Simulation summary

formula & space group & system & theory & remark & result & observed \\
\hline
monoclinic Sn2Cu3Au3 & Pm & - & PET-OMat-S (machine-learned potential) & - & volume 17 A^3/atom & - \\
tetragonal Bi2LaLi & P4/nmm & uniaxial [110] strain of +0.75% & PW91 & doubtful & DOS within ~0.2 eV of E_F 0.286 states/eV per atom & - \\
InGaNAs & P3m1 & - & optB88-vdW & - & ΔE_f 0.1 eV/atom & - \\
hexagonal Ru7B3 & P63mc & under biaxial strain of +2% in the (10-10) plane & GGA-PBEsol & - & volume 11 A^3/atom & unstrained Ru7B3 (P63mc): volume 11.37 Å³/atom (diffraction) \\
tetragonal AlYN2 & P4/mmm & - & LDA (VWN) & doubtful & electron band mass 0.10 m0 & - \\
cubic PtS2 & Pa-3 & - & r²SCAN+D3(BJ) & - & volume 17 A^3/atom & PtS2 (P-3m1): volume 18.26 Å³/atom (diffraction) \\
fluorite-type Sn2Pt & - & - & GGA-PBEsol & - & Poisson's ratio ν_H in the Hill approximation 0.383; polycrystalline longitudinal sound velocity 3.647 km s⁻¹; speed of sound (shear waves, polycrystal) 1.590 km s⁻¹; Debye temperature from elastic constants 189.5 K & - \\
CuSn5O6 & P4mm & +1.2% biaxial strain in the (001) plane & rev-vdW-DF2 & - & volume 17 A^3/atom & - \\
KAuMnS2 & I-4m2 & - & GGA-PBEsol & not the ground state & elastic constant C11 78.99 GPa; elastic constant C12 25.88 GPa; elastic constant C13 20.51 GPa; elastic constant C33 51.56 GPa; elastic constant C44 -3.92 GPa; maximum spin magnetic moment on a single atom 4.140 Bohr magnetons & - \\
trigonal PtPdS2 & P-3m1 & - & GGA-PBE & - & volume 17 A^3/atom & - \\
MnFePd3Pt3 & Amm2 & - & GGA-PBEsol & - & magnetization M 1.1 μB/atom & - \\
hexagonal FeSb & P63/mmc & ↑↓↑↓ spin stacking of (0001) planes & GGA-PBE & - & volume 17 A^3/atom & - \\
LiInTe2 & Imma & - & MACE-MPA-0 (machine-learned potential) & - & bulk modulus B_0 29 GPa & - \\
trigonal Bi2VCr & P-3m1 & under biaxial strain of +1.6% in the (0001) plane & SevenNet-0 (machine-learned potential) & doubtful: it relaxed to a cell whose proportions differ from the given one's by over 8% & strain energy per atom 2.858 meV/atom; mean in-plane normal stress in the tension-positive convention 1.303 GPa & - \\
hexagonal SnC & P63mc & uniaxial [1-100] strain of -3% & GGA-PBEsol & - & a 3.481 Å; unit-cell parameter c 11.65 Å; mass density 6.961 g/cc; mean NN distance 2.151 Å; shortest center-to-vertex distance in the Sn coordination polyhedron 2.150 Å; longest Sn–neighbour distance in the first coordination sphere 2.177 Å & - \\
rhombohedral FeY2NaO6 & R-3 & - & TPSS & - & magnetization M 0.3 μB/atom & - \\
rhombohedral Li2Na2OTe & R3m & - & GGA-PBEsol & - & a 4.470 Å; unit-cell parameter c 19.73 Å; mass density 2.970 g/cc; mean NN distance 2.343 Å & - \\
tetragonal MoCrO6 & P4/mmm & - & GGA-PBEsol & - & ΔE_f -1.6 eV/atom & - \\
Li3V3S5Se & Cm & +0.75% biaxial strain in the (001) plane & PET-OMAD-S (machine-learned potential) & - & volume 15 A^3/atom & - \\
orthorhombic MgGeP2 & Pna21 & - & HSE06@PBE & - & theoretical E_g 2.1 eV & MgGeP2 (sphalerite, F-43m): band gap 2.0 eV \\
Hg3S2Te & P3m1 & - & Stillinger-Weber (force field) & - & volume 28 A^3/atom & - \\
rhombohedral LaCsS2 & R-3m & (0001) biaxial strain, ε_∥ = +3%, ε_⊥ = 0 & PET-OMAD-S (machine-learned potential) & - & lowest zone-center optical phonon frequency (negative if imaginary) 49.49 1/cm & - \\
hexagonal Y2BeAs2Te & P-6m2 & - & GGA-PBEsol & - & direction-averaged hole mass m_h (harmonic mean) 0.284 m0 & - \\
gahnite (Al2ZnO4) & - & (001) biaxial strain, ε_∥ = +2.4%, ε_⊥ = 0 & r²SCAN & - & mean NN distance 1.932 Å; shortest center-to-vertex distance in the Zn coordination polyhedron 1.988 Å; longest Zn–neighbour distance in the first coordination sphere 1.988 Å & - \\
tetragonal Ni4SmC4 & P42/n & - & GGA-PBE & - & volume 10 A^3/atom & - \\
Ti4GeSi7 & C2 & +1.5% uniaxial strain along [001] & PET-OMAD-S (machine-learned potential) & - & volume 14 A^3/atom & - \\
orthorhombic Hf2LaKO6 & Amm2 & - & LDA & - & theoretical E_g 3.4 eV & - \\
tetragonal Ru3O4 & I41/amd & constrained to the Fe3O4 lattice & GGA-PBEsol & - & mean NN distance 1.942 Å; mean first-shell distance at the Ru site 1.978 Å & - \\
trigonal Ti4S5Se3 & P3m1 & ordering with P3m1 symmetry, 25% of pairs unlike & PBE+D3(BJ) & - & a 3.361 Å; unit-cell parameter c 23.73 Å; mass density 4.211 g/cc; mean NN distance 2.470 Å & - \\
hexagonal NbTaC2 & P-6m2 & constrained to the TaNbN2 lattice & GGA-PBEsol & - & lowest zone-center optical phonon frequency (negative if imaginary) 152.6 1/cm & - \\
alpha-Ta & - & - & GGA-PBE & - & DOS within ~0.2 eV of E_F 1.351 states/eV per atom; average v_F 5.885 10⁵ m/s; Voigt–Reuss–Hill shear modulus 65.37 GPa; Hill-averaged Young's modulus 176.5 GPa; elastic constant C11 265.6 GPa; elastic constant C12 161.9 GPa & shear modulus 69.2 GPa (bcc, polycrystal, 298 K), Young's modulus 190 GPa (bcc, 293 K), C11 267 GPa (bcc), C12 154.46 GPa (cubic, single crystal, 298 K) \\
trigonal ZnCoTe2 & P-3m1 & uniaxial [11-20] strain of +1.5% & GGA-PBEsol & - & volume 20 A^3/atom & - \\